Computed values

| Crystal | Symmetry | Case | Theory | Remark | top zone-centre optical mode [cm-1] | experiment |
|---|---|---|---|---|---|---|
| Ge5SiSn2 | P3m1 | uniaxially strained by +1.5% along [0001] | PET-OMat-S (machine-learned potential) | without LO-TO splitting | 350 | - |
| Sc3SeS2 | Immm | - | PBEsol | without LO-TO splitting | 335 | - |
| Hg3STe2 | Imm2 | - | PBEsol | without LO-TO splitting | 244 | - |
| Al2CuNi | P-6m2 | - | HSE06 | without LO-TO splitting | 338 | - |
| FeNaS3 | R-3 | - | WC | without LO-TO splitting | 432 | - |
| Ca3Si5 | P-62m | - | PET-OMAD-S (machine-learned potential) | without LO-TO splitting | 461 | - |
| AlAsO4 | P3121 | +1.5% biaxial strain in the (0001) plane | PET-OMat-S (machine-learned potential) | without LO-TO splitting | 987 | - |
| Al5AsP4 | Imm2 | - | GFN1-xTB (tight binding) | without LO-TO splitting | 411 | - |
| CSiY3 | Pm-3m | lattice parameters set to Sc3SiC values | PBEsol | without LO-TO splitting | 621 | - |
| Heusler Co2GeMn | - | - | MACE-MPA-0 (machine-learned potential) | without LO-TO splitting | 233 | - |
| RuY | P6_3/mmc | - | LDA | without LO-TO splitting | 330 | - |
| cubic boron phosphide | - | uniaxially strained by -2.4% along [001] | PBEsol | without LO-TO splitting | 823 | unstrained BP (zinc blende, F-43m): highest zone-centre phonon 794 cm⁻¹ (300 K, Raman scattering) |
| chalcopyrite silver aluminum sulfide | - | under biaxial strain of +2.4% in the (001) plane | r2SCAN | without LO-TO splitting | 441 | - |
| Ti6HfNb2In3 | Cmmm | - | PET-OMat-S (machine-learned potential) | without LO-TO splitting | 238 | - |
| HfNb2 | Cmmm | - | PBEsol | without LO-TO splitting | 201 | - |
| CdO2Sr | Pnma | - | r2SCAN | without LO-TO splitting | 542 | - |